Formula & Space group & Case & lab value & Theory & Calculated smallest direct gap [eV] \\
\hline
SiO2 & - & (0001) film, about 9 Å thick, with S for the outermost O & - & HSE06@PBE & 4.231 \\
orthorhombic HfO$_{2}$ (hafnium oxide) & Pca2$_{1}$ & (100) facet, film thickness 13.2 Å & bulk HfO2 (monoclinic, P21/c): smallest direct gap = 5.61 eV (powder, 300 K, diffuse reflectance) & DFT (PBE) & 4.163 \\
orthorhombic TiO$_{2}$ (titanium dioxide) & Pnma & (001) facet, film thickness 4.5 Å & bulk TiO2 (anatase, I41/amd): smallest direct gap = 3.5 eV & AM05 & 2.044 \\
rhombohedral B$_{6}$As (boron subarsenide) & R$\bar{3}$m & - & B6As (R-3m): smallest direct gap = 3.46 eV (film, room-temperature spectroscopic ellipsometry) & DFT (PBEsol) & 2.659 \\
monoclinic AgP$_{2}$ (silver diphosphide) & P2$_{1}$/c & - & - & HSE06@PBE & 1.341 \\
W2MoS4Se2 & Cm & sheet, 1 layer & - & DFT-LDA & 1.756 \\
(11$\bar{2}$0) norsethite BaMgC$_{2}$O$_{6}$ surface & R$\bar{3}$m & film thickness 10.1 Å & - & PBE0@PBE & 6.782 \\
Cd2AsBr & P3m1 & (11-20) surface, 8.3 Å film & - & PBE+D3(BJ) & 0.505 \\
(0001) phenacite-type germanium nitride surface & - & film thickness 7.7 Å & - & DFT (PBE) & 0.787 \\
tetradymite-type Sb$_{2}$SeTe$_{2}$ & R$\bar{3}$m & two-dimensional structure, 1L & bulk Sb2SeTe2 (R-3m): band gap = 0.34 eV (296 K, optical transmission) & r²SCAN+D3(BJ) & 1.075 \\
FeSi-type osmium monosilicide & - & - & band gap = 0.34 eV (cubic FeSi type, 300 K) & HSE06 hybrid DFT & 1.212 \\
Au2O3 & Fdd2 & (010) surface, 9.6 Å film & - & r2SCAN meta-GGA & 0.480 \\
SnGeO4 & Cmmm & (100) surface, 12.9 Å film & - & DFT (PBE) & 0.686 \\
trigonal CdZnSeTe & P3m1 & - & - & HSE03 & 0.545 \\
Cs2SiF6 & Fm-3m & (110) surface, 12.5 Å film & - & HSE06@PBE & 8.473 \\
InAs & - & (110) film, about 13 Å thick, with Sb for the outermost As & - & HSE06 hybrid DFT & 0.974 \\
trigonal Sc$_{2}$Ge$_{2}$Se$_{5}$ & P$\bar{3}$m1 & two-dimensional structure, 2 monolayers & - & HSE06 hybrid DFT & 1.278 \\
ZrSiN2F2 & - & (010) film, about 7 Å thick (on the ordered crystal's own axes), with Cl for the outermost F & - & DFT (PBEsol) & 2.801 \\
hexagonal HgS (mercury sulfide) & P6$_{3}$mc & (10$\bar{1}$0) facet, film thickness 3.6 Å & bulk HgS (cinnabar (alpha), P3121): band gap = 2.1 eV (direct) & DFT (PBE) & 0.838 \\
2H-gallium(II) sulfide & - & two-dimensional structure, 1L & bulk GaS (P63/mmc): smallest direct gap = 2.79 eV (powder, diffuse reflectance) & DFT-LDA & 2.603 \\
(100) tetragonal SnSi$_{2}$Ge$_{3}$ surface & I$\bar{4}$m2 & hydrogen-terminated film, 8.2 Å thick & - & HSEsol & 1.478 \\
tetragonal ordered Ga$_{0.8}$Al$_{0.2}$N & I$\bar{4}$ & - & Ga0.8Al0.2N (alloy, P63mc): optical gap = 3.88 eV (film, n-type, on sapphire, from transmission cut-off near 320 nm, nominal composition, optical transmission) & DFT (PBE) & 2.325 \\
rutile GeO2 & P42/mnm & (100) surface, 11.1 Å film & bulk GeO2 (rutile, P42/mnm): band gap = 4.6 eV (single crystal, spectroscopic ellipsometry) & PBE+D3(BJ) & 2.135 \\
(0001) 4H-germanium surface & - & hydrogen-terminated film, 20.0 Å thick & - & RPBE & 0.227 \\